DFT results

AlB$_3$P$_4$ in P$\bar{4}$3m, +0.5% axial strain in the [111] direction / r2SCAN / calculated band gap: 1.08 eV
B2 AlCo / PBEsol / near-Fermi-level density of states (DOS, window half-width ≈ 0.2 eV): 0.418 states/eV per atom / average electron speed at the Fermi level: 3.177 10⁵ m/s / largest on-site spin moment: 0.000 μ_B
Li$_4$NaRb$_3$S$_4$ in P$\bar{4}$3m / WC (remark: doubtful: it includes the strain energy of another functional's geometry) / formation energy: -0.93 eV atom⁻¹
Ti$_3$CN$_2$ in C2/m, (001) biaxial strain, ε = -1% / PET-OMat-S (machine-learned potential) / atomic volume: 9.7 Å³/atom
Al$_3$ScC$_3$ in P6$_3$/mmc / PET-MAD-S 1.6 (machine-learned potential) / G$_{VRH}$: 133.6 GPa / Young's modulus E in the Hill approximation: 310.6 GPa / second-order elastic constant C$_{11}$: 339.9 GPa / second-order elastic constant C$_{12}$: 89.15 GPa / second-order elastic constant C$_{13}$: 60.41 GPa / second-order elastic constant C$_{33}$: 287.6 GPa
Sn$_3$S$_5$Se in P3m1, (0001) biaxial strain, ε = -2.25% / LDA / E$_{strain}$: 11.00 meV/atom / half-trace of the in-plane stress tensor (compression negative): -3.705 GPa
WCoP in Pnma, (001) biaxial strain, ε = +1% / SevenNet-l3i5 (machine-learned potential) / E$_{strain}$: 2.211 meV/atom / half-trace of the in-plane stress tensor (compression negative): 2.867 GPa
forsterite (Mg$_2$SiO$_4$), at 1.5 GPa / rigid-ion Morse (force field) / atomic volume: 10.5 Å³/atom [experiment: Mg2SiO4 (Pnma) at ambient pressure: volume 10.33 Å³/atom (298 K, diffraction)]
PtS$_2$ in P$\bar{3}$m1, +3% axial strain in the [1$\bar{1}$00] direction / GFN1-xTB (tight binding) / E$_{strain}$: -198.2 meV/atom / applied uniaxial stress (σ > 0 for tension): -1.937 GPa
CdSnO3 in C2/m, +2% biaxial strain in the (010) plane / PBEsol / lattice parameter a: 14.21 Å / unit cell dimension b: 3.249 Å / unit-cell parameter c: 6.443 Å / theoretical density: 6.459 g/cm^3 / mean NN distance: 2.065 Å / distance from tin to the closest atom in its first coordination shell: 1.980 Å [experiment: unstrained CdSnO3 (perovskite type, Pnma): density 7.615 g/cm³ (X-ray cell volume)]
AgBaF3 in Pm-3m / PBEsol / formation energy: -2.33 eV atom⁻¹
GeO$_2$ in P6$_4$22 / LDA / atomic volume: 16.1 Å³/atom [experiment: GeO2 (P42/mnm): volume 9.26 Å³/atom (diffraction)]
Ni$_2$PAs in Amm2, (001) biaxial strain, ε = -1.5% / PBEsol / near-Fermi-level density of states (DOS, window half-width ≈ 0.4 eV): 0.531 states/eV per atom / E$_{strain}$: 4.192 meV/atom / half-trace of the in-plane stress tensor (compression negative): -3.297 GPa
NaCl, fixed AgCl cell / revPBE / bulk modulus: 25 GPa [experiment: unstrained NaCl (Fm-3m): bulk modulus 23.8 GPa (adiabatic)]
Ga$_2$Nb$_3$Ta$_3$ in Pmm2 / PBE / near-Fermi-level density of states (DOS, window half-width ≈ 0.2 eV): 1.313 states/eV per atom
AsTeCl, ultrathin sheet / PET-MAD-S 1.6 (machine-learned potential) / formation energy: -0.31 eV atom⁻¹
SnGe in P63/mmc / PBEsol (remark: doubtful: it relaxed to a cell whose proportions differ from the given one's by over 8%) / near-Fermi-level density of states (DOS, window half-width ≈ 0.2 eV): 0.520 states/eV per atom / average electron speed at the Fermi level: 9.878 10⁵ m/s / relative energy vs. the F222 polymorph: 40.64 meV/atom
HfPtS4 in P2/m / MACE-MPA-0+D3(BJ) (machine-learned potential) / bulk modulus: 50 GPa
LaOH in Fddd, at 9 GPa / PBE / electron effective mass: 0.53 mₑ
TiHfSrSnO$_6$ in Pmm2 / PBEsol / formation energy: -2.87 eV atom⁻¹
GaInAsSb in R3m, at 6 GPa / LDA / atomic volume: 25.2 Å³/atom
ScFeB4 in Pbam / PBE / formation energy: -0.67 eV atom⁻¹
In4Sb2STe8 in C2/m, on the lattice of Bi4Sb2STe8 / LDA (remark: doubtful) / near-Fermi-level density of states (DOS, window half-width ≈ 0.4 eV): 0.174 states/eV per atom
AlGa$_2$YN$_4$ in Pm / PET-OMAD-S+D3(BJ) (machine-learned potential) / softest optical mode frequency at q = 0 (negative if unstable): 112.9 cm⁻¹
ZrTiGe2 in Pmma, +2% biaxial strain in the (001) plane / PBEsol / lattice parameter a: 7.741 Å / unit cell dimension b: 3.897 Å / unit-cell parameter c: 4.577 Å / theoretical density: 6.839 g/cm^3 / mean NN distance: 2.746 Å / distance from titanium to the closest atom in its first coordination shell: 2.746 Å
Ge$_2$SiN$_4$ in P2$_1$/m / PBE / distance from germanium to the closest atom in its first coordination shell: 1.841 Å / distance from germanium to the furthest atom in its first coordination sphere: 1.871 Å
kieserite-type MgH$_2$SeO$_5$ / GLLB-SC / calculated smallest direct gap: 6.353 eV
lonsdaleite Ge, 2H diamond input geometry / PBEsol / G$_{VRH}$: 46.15 GPa / Young's modulus E in the Hill approximation: 112.4 GPa / second-order elastic constant C$_{11}$: 137.9 GPa / second-order elastic constant C$_{12}$: 37.72 GPa / second-order elastic constant C$_{13}$: 25.47 GPa / second-order elastic constant C$_{44}$: 37.07 GPa [experiment: Ge (Fd-3m): shear modulus 54.8 GPa, Young's modulus 138 GPa]
CoPd2Ni in Pmm2 / PET-OMat-S (machine-learned potential) / formation energy: 0.03 eV atom⁻¹
Nb in Im-3m, -0.75% biaxial strain in the (001) plane / PBE / calculated band gap: 0.00 eV [experiment: unstrained Nb (Im-3m): band gap 0 eV (a metal, no gap)]
monoclinic HfO$_2$ in P2$_1$/c / r2SCAN / formation energy: -3.93 eV atom⁻¹ [experiment: formation enthalpy -1144.7 kJ/mol (monoclinic, 298 K)]
Mo$_4$S$_5$Se$_3$ in Cm / PBE / calculated band gap: 0.70 eV